Computed values

tetragonal ZnCdTe2 (P-4m2, #115) by PBEsol -> calculated VBM–CBM gap 0.83 eV
trigonal YScAlN3 (P3m1, #156), under biaxial strain of -3% in the (0001) plane by PBEsol -> bulk modulus B 244 GPa
orthorhombic cadmium(II) telluride (CdTe) (Cmc21, #36) by PBEsol -> volume 34.2 Å^3/atom; vs observed: CdTe (F-43m): volume 34.01 Å³/atom (diffraction)
Heusler MgNi2In (Fm-3m) by PBEsol -> theoretical density 7.513 g/cc, average nearest-neighbour interatomic distance 2.641 angstrom, cell length a 6.098 angstrom, mean Ni-site bond distance (CN = 8) 2.641 angstrom; vs observed: a = 6.167 Å (Cu2MnAl type)
tetragonal calcium dicarbide, under an applied pressure of 5 GPa by RPBE -> calculated lowest direct band-gap energy E_dir 2.348 eV
TaTiMo (P3m1) by r2SCAN (remark: doubtful) -> ⟨vF⟩ 3.438 10⁵ m/s
hexagonal tripotassium antimonide by HSE06@PBE -> calculated VBM–CBM gap 1.00 eV; vs observed: band gap 1.1 eV (α)
cubic LiMgAgSn (F-43m, #216) by r2SCAN -> near-Fermi-level density of states (DOS, window half-width ≈ 0.2 eV) 0.163 states/eV per atom, ⟨vF⟩ 9.002 10⁵ m/s
rock-salt NaCl (Fm-3m), at 8 GPa by PET-OMat-S (machine-learned potential) -> volume 18.7 Å^3/atom; vs observed: NaCl (Fm-3m) at ambient pressure: volume 22.43 Å³/atom (diffraction)
rock-salt sodium fluoride (Fm-3m, #225), under an applied pressure of 6 GPa by PBEsol (remark: without LO-TO splitting) -> highest-frequency Γ mode without LO–TO splitting 306 cm-1; vs observed: NaF (Fm-3m) at ambient pressure: highest zone-centre phonon 250.5 cm⁻¹
rhombohedral Au5Ag (R32, #155) by r2SCAN+D3(BJ)-ATM+SOC -> near-Fermi-level density of states (DOS, window half-width ≈ 0.2 eV) 0.300 states/eV per atom
hexagonal AgGa (P-6m2, #187) by PET-MAD-S 1.6 (machine-learned potential) (remark: without LO-TO splitting) -> highest-frequency Γ mode without LO–TO splitting 150 cm-1